formula & space group & system & theory & remark & result & observed \\
\hline
Ru3YSi2 & P6/mmm, hexagonal & - & DFT (PBEsol) & - & density of states within about 0.2 eV of the Fermi level 0.913 states/eV per atom & - \\
Al6PAs5 & Pm, monoclinic & - & DFT (PBEsol) & - & volume 22 Å³/atom & - \\
Ge4Te3Se & R3m, rhombohedral & - & r2SCAN meta-GGA & - & elastic constant C33 29.30 GPa; elastic constant C44 28.65 GPa; Poisson's ratio (Hill average) 0.217; longitudinal speed of sound in a polycrystal 3.289 km/s; transverse speed of sound in a polycrystal 1.977 km/s; elastic Debye temperature 216.6 K & - \\
CsRbSn2I6 & P4/mmm & - & HSE06 hybrid DFT & - & theoretical smallest direct gap 1.000 eV & Cs0.5Rb0.5SnI3 (alloy, Pnma): band gap 1.5 eV (film, photoluminescence peak) \\
TaBiSr2O6 & R-3, rhombohedral & - & DFT-LDA & - & theoretical smallest direct gap 2.232 eV & - \\
In3GaSe2S2 & R3m & -1.5% biaxial strain in the (0001) plane & DFT-LDA & - & hole mass (harmonic mean over directions) 0.226 m_e & - \\
Pb2SiN4 & Pm, monoclinic & - & DFT-LDA & - & volume 14 Å³/atom & - \\
CdZn3S2Te2 & Cmm2 & +1% uniaxial strain along [001] & DFT (PBE) & - & volume 26 Å³/atom & - \\
Ga6P5As & Pmm2 & - & DFT (PBEsol) & doubtful: it includes the strain energy of another functional's geometry & formation energy -0.4 eV/atom & - \\
InAlAg2Te4 & I-4, tetragonal & -0.8% (001) biaxial strain & r2SCAN meta-GGA & - & theoretical smallest direct gap 1.079 eV & - \\
AgBa2Sb & Fm-3m, cubic & -1% (110) biaxial strain & PBE+D3(BJ) & - & energy relative to the unstrained cell 1.443 meV/atom; mean in-plane stress, positive in tension -0.676 GPa & - \\
Al2ScLuO6 & I-42m, tetragonal & - & DFT (PBE) & doubtful: it includes the strain energy of another functional's geometry & formation energy -3.1 eV/atom & - \\